DFT results

compound; space group; functional; result; experimental value
ZrCl3; P63/mcm; PBEsol; ΔE_f -1.84 eV/atom; ZrCl3 (phase not stated): formation enthalpy = -1.94 eV/atom (single crystal, 298.15 K)
CsCl-type TiFe; -; HSEsol; a-axis length 3.029 Å; a = 2.976 Å